When SnS2 (hexagonal, P-3m1) at ambient pressure is measured, a = 3.65, c = 5.88 Å and the density is 4.5 g/cm³. According to PBE+D3(BJ), 2H-SnS2 in P-3m1 (at 6 GPa) has a cell parameter a of 3.602 Å, a lattice constant c of 5.311 Å, a mass density of 5.088 g/cm^3, a mean nearest-neighbour distance of 2.548 Å, a d$_{min}$(Sn–first shell) of 2.548 Å and a d$_{max}$ from Sn to its first coordination shell of 2.548 Å.
Measurements on BaTiO3 (Pm-3m) find a volume of 12.86 Å³/atom (diffraction). According to PET-OMAD-S (machine-learned potential), cubic BaTiO3 in Pm-3m has an average volume per atom of 12.6 Å3/atom.